First-principles data

r²SCAN predicts that monoclinic In2Li2GeS6 (Cc) has a V/N of 23.1 Å3/atom. Experiment gives it a volume of 22.29 Å³/atom (296 K, diffraction).
MACE-MPA-0 (a learned potential that was trained on PBE), at its own relaxed structure and not DFT's predicts that rock-salt BaS (Fm-3m) has a V/N of 33.7 Å3/atom. Measurements on it find a volume of 32.58 Å³/atom (diffraction).